Computed values

* PdPS [P213]: r²SCAN heat of formation -0.43 eV/atom
* LiOCN [R3m]: r2SCAN+rVV10 heat of formation -1.10 eV/atom
* Cs2LiYF6 [Fm-3m]: HSE heat of formation -3.45 eV/atom
* La$_{2}$Ni$_{2}$I [P6$_{3}$/mmc]: r²SCAN heat of formation -0.77 eV/atom
* Re2AlSi [P21]: r²SCAN heat of formation -0.23 eV/atom
* RbBiCl3F [Pmma]: r2SCAN+rVV10 heat of formation -1.91 eV/atom
* CaSiH$_{6}$ [R$\bar{3}$m]: r2SCAN+rVV10 heat of formation -0.26 eV/atom
* SrPt3P [P4/nmm]: r2SCAN+rVV10 heat of formation -0.92 eV/atom
* LuGeF7 [P212121]: r²SCAN heat of formation -3.43 eV/atom
* BaW$_{3}$P$_{3}$ [P6$_{3}$/m]: r²SCAN heat of formation -0.48 eV/atom
* Cs$_{2}$GeI$_{3}$Cl [Cmc2$_{1}$]: r2SCAN+rVV10 heat of formation -1.33 eV/atom
* double perovskite WCoBa2O6: r2SCAN+U heat of formation -2.63 eV/atom
* CsCl-type SnTe: r²SCAN heat of formation 0.05 eV/atom; vs expt.: SnTe (Fm-3m): formation enthalpy -59.4 kJ/mol
* AsTeI [P21/m]: r2SCAN+D4 heat of formation -0.12 eV/atom
* RbKPdO2 [Imm2]: r²SCAN heat of formation -1.15 eV/atom
* Hf$_{2}$SbN$_{2}$ [I4/mmm]: GGA-PBE heat of formation -1.14 eV/atom
* La$_{2}$Pt [Pnma]: GGA-PBEsol heat of formation -0.77 eV/atom
* Ba$_{2}$Zn$_{3}$Bi$_{4}$ [P4mm]: r2SCAN+rVV10 heat of formation -0.53 eV/atom
* Ca(N3)2 [C2/m]: r²SCAN heat of formation -0.15 eV/atom; vs expt.: Ca(N3)2 (Fddd): formation enthalpy 3.5 kcal/mol (298 K)
* NaCaScF6 [P3], no spin: r²SCAN heat of formation -3.96 eV/atom
* SrHg3Pb [I4mm]: r²SCAN heat of formation -0.31 eV/atom
* Bi$_{2}$In$_{2}$Te$_{3}$Se$_{2}$ [R$\bar{3}$m]: r2SCAN+rVV10 heat of formation -0.41 eV/atom
* KAlGeO$_{4}$ [I$\bar{4}$]: r²SCAN heat of formation -2.45 eV/atom
* B1 AlN: HSE heat of formation -1.37 eV/atom; vs expt.: AlN (P63mc): formation enthalpy -318 kJ/mol, or -1.65 eV/atom (298 K, Kubaschewski thermochemical tables)